Simulation summary

Crystal & Symmetry & System & experimental value & Method & Calculated direct gap Eg,dir [eV] \\
\hline
h-MgO & P6_3/mmc & biaxial ε∥ = +0.75%, (11-20) plane & unstrained MgO (rock salt, Fm-3m): band gap 7.7 eV & r2SCAN meta-GGA & 4.065 \\
KTaO3 & Pm-3m & +2.4% uniaxial strain along [001], other dimensions held & unstrained KTaO3 (Pm-3m): smallest direct gap 4.35 eV (single crystal, spectroscopic ellipsometry) & r2SCAN meta-GGA & 3.176 \\
ordered Sc0.5In0.5N & I4_1/amd & - & - & HSEsol & 2.729 \\
ordered Ga0.2Al0.8P & I-4m2 & in the GaAl4As5 lattice & - & DFT (PBEsol) & 1.647 \\